Crystal	Symmetry	Case	Functional	Remark	Result	experimental value
Al₂B	P3̄m1, no. 164	-	rVV10	-	average volume per atom 14.3 Å3/atom	-
Ir4GeSi	P4mm	-	DFT (LDA)	-	average volume per atom 14.5 Å3/atom	-
MnZnGe	I4/mmm, no. 139	-	HSE12s	-	density of states within about 0.4 eV of the Fermi energy 0.267 states/eV per atom; spin polarization near the Fermi level 4.97 %; largest atomic spin magnetic moment 4.333 Bohr magnetons	-
La₂ZnTiO₆	R3̄, no. 148	-	B1WC	-	calculated band-gap energy 4.65 eV	La2ZnTiO6 (P21/c): band gap 3.9 eV (powder, diffuse reflectance)
Ca₂IrRhN₂	Pmmm, no. 47	-	DFT-r2SCAN	without LO-TO splitting	highest-frequency Γ mode without LO–TO splitting 903 cm⁻¹	-
Cd₃HgS₄	P4̄3m, no. 215	-	DFT-PBEsol	-	ΔEf -0.53 eV per atom	-
NaLi₂S₉	Imm2, no. 44	-	MS1	doubtful: it includes the strain energy of another functional's geometry	ΔEf -0.43 eV per atom	-
Mg₂STe	P3m1, no. 156	+1.5% biaxial strain in the (0001) plane	DFT-HSE06	-	calculated band-gap energy 2.44 eV	-